| crystal | space group | system | functional | remark | result | lab value |
|---|---|---|---|---|---|---|
| GeO₈Si₂Sn | Pmmm | - | SevenNet-0 (machine-learned potential) | - | cell volume per atom 10 Å³ per atom | - |
| Heusler Co₂MnSi | - | +4.5% shear strain between [110] and [001] | AM05 | - | magnetic moment per atom 1.2 μB per atom | unstrained Co2MnSi (Heusler L2_1, Fm-3m): saturation moment per atom 1.25 μB (low temperature magnetometry) |
| Ga2CS | R3m | -2% uniaxial strain along [0001] | MACE-MPA-0 (machine-learned potential) | - | cell volume per atom 16 Å³ per atom | - |
| ordered W₀.₅Mo₀.₅N | Pmc2₁ | -2.4% biaxial strain in the (010) plane, other dimensions held | GGA-PBEsol | doubtful | E_strained − E_unstrained 37.04 meV atom⁻¹ | - |
| Ba₂O₆PbTi | P4mm | - | SevenNet-0 (machine-learned potential) | - | G_Hill 61.56 GPa; Young's modulus (Voigt–Reuss–Hill average) 152.9 GPa; elastic tensor component C11 212.3 GPa; elastic tensor component C12 66.55 GPa; elastic tensor component C13 56.96 GPa; elastic tensor component C33 129.2 GPa | - |
| AsCsI₄ | Cmmm | - | r²SCAN | - | calculated direct band gap 1.199 eV | - |
| AsHLi₄ | I4₁/a | - | GGA-PBEsol | without LO-TO splitting | ω_max(Γ) 937 cm^-1 | - |
| AlAsIn₂P₂ | P3m1 | - | GFN1-xTB (tight binding) | - | lowest optical-branch frequency at the BZ center (negative for an imaginary mode) 30.26 cm^-1 | - |
| ordered GaAs₀.₅Sb₀.₅ | P3m1 | - | PET-OMat-S+D3(BJ) (machine-learned potential) | - | cell volume per atom 26 Å³ per atom | - |
| cinnabar-type CdTe | - | - | r²SCAN+rVV10 | - | calculated direct band gap 0.765 eV | CdTe (sphalerite, F-43m): band gap 1.5 eV (at Γ) |
| InTe | P6₃/mmc | - | PET-OMAD-S+D3(BJ) (machine-learned potential) | - | enthalpy of formation -0.2 eV per atom | InTe (I4/mcm): formation enthalpy -17.2 kcal/mol (298 K) |
| Sn2Pb3Si3 | P3m1 | - | GGA-PBEsol | - | enthalpy of formation 0.2 eV per atom | - |
| ordered Cd₀.₇₅Hg₀.₂₅Te | Cm | -1% biaxial strain in the (100) plane | GGA-PBEsol | - | cell parameter a 15.35 Å; cell length b 4.554 Å; unit-cell parameter c 7.877 Å; crystallographic density Dx 6.416 g/cm3; average nearest-neighbor distance ⟨dNN⟩ 2.800 Å; shortest Te–neighbor distance in the first coordination shell 2.798 Å | - |
| SnGeO4 | Cmmm | +1.2% uniaxial strain along [010] | rigid-ion Morse (force field) | - | lowest optical-branch frequency at the BZ center (negative for an imaginary mode) 159.7 cm^-1 | - |
| Ge₂N₄Sn | Pm | -1.5% uniaxial strain along [100] | GGA-PBE | doubtful | hole effective mass mh* harmonically averaged over directions 2.275 m₀ | - |
| O₂Zr | P4₂/nmc | - | PW91 | - | cell volume per atom 12 Å³ per atom | volume 11.13 Å³/atom (diffraction) |
| ReS₈Ti₂W | P6̄m2 | +1.6% biaxial strain in the (0001) plane, other dimensions held | PBE+D3(BJ) | doubtful: the average over energy may be far from the value at the Fermi level itself, and can even change the other way | electronic density of states near the Fermi level (within about 0.4 eV) 0.367 states/eV per atom; spin polarization P close to the Fermi level 6.86 % | - |
| Nb₂O₅ | Cmmm | -0.8% uniaxial strain along [100] | SevenNet-0 (machine-learned potential) | - | E_strained − E_unstrained 0.548 meV atom⁻¹; uniaxial normal stress (compression negative) -1.502 GPa | - |
| IrRu₄ | P3̄m1 | -0.5% uniaxial strain along [0001] | GGA-PBE | - | calculated bandgap energy 0.0 eV | - |
| Ta2Mo2O11 | R-3m | at 2 GPa | DFT-LDA | - | cell volume per atom 14 Å³ per atom | - |
| Ba₂BiNbO₆ | P4/mmm | - | MACE-MPA-0 (machine-learned potential) | - | cell volume per atom 16 Å³ per atom | - |
| PdTe₂ | P3̄m1 | - | vdW-DF-cx | - | cell volume per atom 25 Å³ per atom | volume 23.90 Å³/atom (113 K, diffraction) |
| BGa₄InN₆ | Cm | - | DFT-LDA | doubtful: it includes the strain energy of another functional's geometry | enthalpy of formation -0.5 eV per atom | - |
| Sc2RuFe3 | P63/mmc | - | GGA-PBE | - | magnetic moment per atom 0.7 μB per atom | - |